Computed values

## AlSb (aluminium antimonide) [P4$_2$/mnm]
r2SCAN meta-GGA results
calculated minimum direct energy gap: 1.285 eV
experimental value: AlSb (F-43m): smallest direct gap = 2.3 eV

## Li3Bi [P63/mmc], on the lattice of Li3Sb
r2SCAN meta-GGA results
calculated minimum direct energy gap: 1.659 eV

## orthorhombic BaSnF4 [#38]
r2SCAN meta-GGA results
calculated minimum direct energy gap: 4.643 eV

## rock-salt strontium monoxide, uniaxial strain ∥ [001]: +1.5%
DFT (PBEsol) results
calculated minimum direct energy gap: 3.238 eV
experimental value: unstrained SrO (NaCl structure, Fm-3m): smallest direct gap = 5.79 eV (2 K, at X)

## ordered Mg$_{0.25}$Cd$_{0.25}$Zn$_{0.5}$Te [P$\bar{4}$2m]
DD-RSH-CAM+SOC results
calculated minimum direct energy gap: 2.246 eV

## Na$_2$PbGeSe$_4$ [Cm], (010) plane strained biaxially by +2.25%, remaining dimensions unchanged
BLYP results
calculated minimum direct energy gap: 1.598 eV

## rhombohedral tungsten(IV) sulfide, pressurized to 2 GPa
HSE06+D3(BJ) results
calculated minimum direct energy gap: 2.582 eV
experimental value: WS2 (3R, R3m) at ambient pressure: smallest direct gap = 2.06 eV (77 K, A exciton transition energy, exciton binding not added)

## Rb$_2$Li$_2$ThO$_4$ [C2/m], (010) biaxial strain, ε = +2.25%
r2SCAN meta-GGA results
calculated minimum direct energy gap: 4.061 eV

## RbNaMgO$_2$ [C2/c], (001) plane strained biaxially by +3%, remaining dimensions unchanged
evGW0@r²SCAN results
calculated minimum direct energy gap: 5.004 eV

## TlNa$_2$CuO$_2$ [I4mm]
r²SCANh results
calculated minimum direct energy gap: 0.775 eV

## Mg2CdHgTe4 [I-4]
HSE06 hybrid DFT results
calculated minimum direct energy gap: 1.932 eV
directionally averaged hole effective mass (harmonic mean): 0.303 m₀
G$_{VRH}$: 14.16 GPa
polycrystalline Young's modulus (Hill): 37.82 GPa
c$_{11}$: 49.65 GPa
c$_{12}$: 32.40 GPa

## ordered MgS$_{0.8}$Se$_{0.2}$ [C2/m]
r2SCAN meta-GGA results
calculated minimum direct energy gap: 3.220 eV

## CdBe$_4$S$_2$Se$_3$ [Imm2]
r²SCAN+D4 results
calculated minimum direct energy gap: 2.697 eV

## In2Al5As5P2 [R3m]
SCAN results
calculated minimum direct energy gap: 1.453 eV

## SrNbNO$_2$ [P4mm]
DFT (PBEsol) results
calculated minimum direct energy gap: 1.367 eV
experimental value: SrNbNO2 (perovskite, I4/mcm): band gap = 1.8 eV (powder, UV-vis diffuse reflectance spectroscopy)

## MgZn$_2$S$_3$ [P3m1]
HSE06 hybrid DFT results
calculated minimum direct energy gap: 3.425 eV

## ordered Ge$_{0.5}$Si$_{0.5}$C [P$\bar{4}$m2], pressurized to 5 GPa
HLE17 results
calculated minimum direct energy gap: 2.525 eV

## ordered SrS$_{0.25}$Se$_{0.75}$ [P4/mmm]
WC results
calculated minimum direct energy gap: 2.139 eV

## ordered Ga$_{0.2}$Al$_{0.8}$P [I$\bar{4}$m2]
HSEsol results
calculated minimum direct energy gap: 2.306 eV

## Ba6S5Te [C2/m], +4.5% shear strain between [001] and [010]
RS-DDH+SOC results
calculated minimum direct energy gap: 3.280 eV

## KLiCdTe2 [P3m1]
HSE06 hybrid DFT results
calculated minimum direct energy gap: 1.746 eV

## ScInSb2S6 [R3m], +3% biaxial strain in the (0001) plane
GW (G0W0 from PBEsol) results
calculated minimum direct energy gap: 1.021 eV

## Ag$_2$Li$_2$SrP$_2$ [R$\bar{3}$m], using the Na$_2$Li$_2$SrP$_2$ cell parameters
revPBE0 results
calculated minimum direct energy gap: 1.329 eV

## ordered In$_{0.5}$Ga$_{0.25}$Al$_{0.25}$As [I$\bar{4}$2m]
B1WC results
calculated minimum direct energy gap: 1.021 eV

## La3YO8 [Cm]
HSE06 hybrid DFT results
calculated minimum direct energy gap: 5.463 eV

## C$_4$O$_6$ [P2$_1$/c]
SOGGA results
calculated minimum direct energy gap: 3.644 eV

## Lu$_3$CuO$_6$ [P$\bar{1}$]
DD-r²SCANH+SOC results
calculated minimum direct energy gap: 2.712 eV

## BeZnTe$_2$ [R3m], (0001) plane strained biaxially by +2.4%, remaining dimensions unchanged
r2SCAN meta-GGA results
calculated minimum direct energy gap: 2.334 eV

## La3O4Br [P4/mmm]
DD-PBE0+SOC results
calculated minimum direct energy gap: 4.802 eV

## GaBNAs [P$\bar{6}$m2], (0001) biaxial strain, ε = -0.5%
evGW@r²SCAN results
calculated minimum direct energy gap: 0.592 eV

## Mg5ZnO6 [P4/mmm], at 1.5 GPa
r²SCAN0 results
calculated minimum direct energy gap: 6.860 eV

## ScCu2GaO4 [P-3m1], at 4 GPa
DD-RSH-CAM results
calculated minimum direct energy gap: 4.735 eV